Calculated properties

crystal & space group & method & remark & result & lab value \\
\hline
rutile MoO2 & P42/mnm & r2SCAN meta-GGA & without LO-TO splitting & highest optical phonon frequency at Γ 604 cm-1 & MoO2 (monoclinic, P21/c): highest zone-centre phonon 740 cm⁻¹ (film, Raman spectroscopy) \\
ZnNi2Nb & P4/mmm, #123 & DFT (PBEsol) & - & E_f -0.24 eV/atom & - \\
V10TiZr & C2/m, #12 & BEEF-vdW & - & calculated band-gap energy 0.00 eV & - \\
ScKS2 & P-3m1, #164 & DFT (PBEsol) & - & min. optical phonon freq. at Γ (imag. as negative) 97.97 cm-1; relative permittivity ε_r (electronic contribution, averaged over directions) 5.773; long-wavelength refractive index n_∞ averaged over polarisation directions 2.403; double refraction (n_e − n_o) -0.423 & - \\